DFT results

MGGAC run on C6F15P [R-3], at 3 GPa finished: calculated smallest direct gap = 5.587 eV
GW (G0W0@HSE06) run on ordered Ba0.5Sr0.5TiSn2O6 [I4mm] finished: calculated smallest direct gap = 3.629 eV
DFT-HSE06 run on alpha-SrSiO3 [C2/c], -1.2% uniaxial deformation along [010] finished: calculated smallest direct gap = 6.492 eV
WC run on BaGeS2O8 [R-3m] finished: calculated smallest direct gap = 4.008 eV
DFT (LDA) run on CsCl-type SrTe [Pm-3m] finished: calculated smallest direct gap = 0.170 eV; vs measured: SrTe (Fm-3m): smallest direct gap 3.6 eV (optical spectroscopy)
MS0 run on ordered In0.25Ga0.75S [R3m], at 4 GPa finished: calculated smallest direct gap = 1.855 eV
HSE06+D3(BJ) run on C18H10Br2O2S2 [P2_1/c] finished: calculated smallest direct gap = 1.917 eV, direction-averaged hole mass m_h (harmonic mean) = 4.501 m₀
DFT-PBEsol run on AlGa4NP4 [R3m] finished: calculated smallest direct gap = 0.167 eV